First-principles data

Within PBEsol, Ta₂WV₂C₅ in R-3m, No. 166 is found to have a near-Fermi-level density of states (DOS, window half-width ≈ 0.2 eV) of 0.501 states/eV per atom. Within PBE, VK₃O₄ in I-42m, No. 121 (P = 4 GPa) is found to have a lattice parameter a of 5.501 Å, a lattice parameter c of 10.04 Å, a mass density of 2.538 g/cm^3 and a mean distance to the closest neighbouring atom of 2.043 Å. Experiment gives VK3O4 (I-42m) at ambient pressure a = 5.93, c = 8.11 Å (diffraction). Within PBE+D3(BJ), ordered AlTe₀.₃₇₅Se₀.₃₇₅S₀.₂₅ in P3m1, No. 156 is found to have an effective mass of electrons of 0.53 mₑ. MoVTaO₈ in Cm, No. 8 was studied in r²SCAN, where its directional harmonic mean hole mass ⟨1/m_h*⟩⁻¹ equals 2.246 mₑ. Within PBEsol, GaTlPAs in Pmm2, No. 25 ((001) plane strained biaxially by -1.5%) is found to have a lowest q = 0 optical phonon frequency ν_opt (minus sign if imaginary) of 45.48 1/cm. ordered W₀.₅Mo₀.₅ in Cmmm, No. 65 (+1.6% [001] uniaxial strain) was studied in AM05 (remark: without LO-TO splitting), where its highest-frequency Γ mode without LO–TO splitting equals 248 1/cm. Within r2SCAN+rVV10, Sc₄BN₅ in C2/m, No. 12 is found to have an effective mass of electrons of 0.31 mₑ. Within PBE, Ti₂SnBaO₆ in Amm2, No. 38 (remark: doubtful) is found to have a directional harmonic mean hole mass ⟨1/m_h*⟩⁻¹ of 1.221 mₑ. Within PBE, ordered Zr₀.₂₅Ti₀.₇₅Si in Pmm2, No. 25 (P = 10 GPa) is found to have a mean atomic volume of 14 A^3/atom. Within PBE, ScN in P6₃/mmc, No. 194 is found to have a calculated band gap of 0.4 eV. When ScN (Fm-3m) is measured, the band gap is 0.9 eV. ScCsF₄ in I-4m2, No. 119 was studied in RPBE (remark: doubtful: it relaxed to a cell whose proportions differ from the given one's by over 8%), where its mean atomic volume equals 25 A^3/atom. MnCo₃ in Pm-3m, No. 221 was studied in MEAM (force field), where its mean atomic volume equals 11 A^3/atom.